PBEsol run on Nb5CN4 [R-3m, No. 166], 20 GPa finished: cell volume per atom = 10.1 Å³ per atom
LDA run on MgHg2Zn3Se6 [P31m, No. 157] finished: cell volume per atom = 24.1 Å³ per atom
PBE run on GeSi2O6 [C222, No. 21], uniaxial strain ∥ [001]: -1% finished: cell volume per atom = 15.1 Å³ per atom
PBE run on LaLuAl2O6 [I-42m, No. 121], 3 GPa finished: cell volume per atom = 10.4 Å³ per atom
PBEsol run on InGa4As3Sb2 [Cm] finished: cell volume per atom = 26.0 Å³ per atom
PET-OMAD-S (machine-learned potential) run on SnGeSi2O8 [P1, No. 1] finished: cell volume per atom = 15.3 Å³ per atom
AM05 run on yttrium cobaltite [R-3c, No. 167] finished: cell volume per atom = 10.0 Å³ per atom
PBE run on Hf2MoTi2N5 [Imm2, No. 44] finished: cell volume per atom = 10.6 Å³ per atom
SevenNet-l3i5 (machine-learned potential) run on B2 cobalt monosilicide finished: cell volume per atom = 10.8 Å³ per atom
PBEsol run on ordered CdSe0.2Te0.8 [I4/mmm, No. 139] finished: cell volume per atom = 26.2 Å³ per atom
MEAM (force field) run on w-aluminum nitride, uniaxial strain ∥ [11-20]: +2% finished: cell volume per atom = 10.5 Å³ per atom [measured: unstrained AlN (P63mc): volume 10.43 Å³/atom (diffraction)]
PBEsol run on CuAu-ordered In0.5Ga0.5Sb finished: cell volume per atom = 31.5 Å³ per atom
MACE-MPA-0 (machine-learned potential) run on β-lithium phosphate, uniaxial strain ∥ [001]: +0.8% finished: cell volume per atom = 10.2 Å³ per atom [measured: unstrained Li3PO4 (Pmn21): volume 9.72 Å³/atom (diffraction)]
PET-MAD-S 1.6 (machine-learned potential) run on B1 aluminum arsenide finished: cell volume per atom = 18.3 Å³ per atom [measured: AlAs (F-43m): volume 22.67 Å³/atom (diffraction)]
PBEsol run on chromium(II) chloride [Pnn2, No. 34] finished: cell volume per atom = 21.3 Å³ per atom [measured: CrCl2 (Pnnm): volume 23.00 Å³/atom (diffraction)]
MACE-MPA-0 (machine-learned potential) run on Li3InAs2Mo2O14 [P-1, No. 2] finished: cell volume per atom = 12.6 Å³ per atom
RPBE+SOC run on titanium trialuminide [P4/mmm, No. 123] finished: cell volume per atom = 16.8 Å³ per atom
PBE run on AgScPBr [R3m] finished: cell volume per atom = 24.3 Å³ per atom
SevenNet-l3i5 (machine-learned potential) run on manganese aluminum boride MAB phase finished: cell volume per atom = 9.1 Å³ per atom [measured: volume 9.35 Å³/atom (diffraction)]
LAK run on Li2MnN2 [P-3m1, No. 164], uniaxial strain ∥ [1-100]: -1.5% finished: cell volume per atom = 8.4 Å³ per atom
rigid-ion Morse (force field) run on perovskite magnesium metagermanate, +1% biaxial strain parallel to (001) finished: cell volume per atom = 9.5 Å³ per atom [measured: unstrained MgGeO3 (C2/c): volume 10.88 Å³/atom (293 K, diffraction)]
GFN1-xTB (tight binding) run on GeSi5 [I-4m2], -0.75% biaxial strain in the (001) plane finished: cell volume per atom = 22.2 Å³ per atom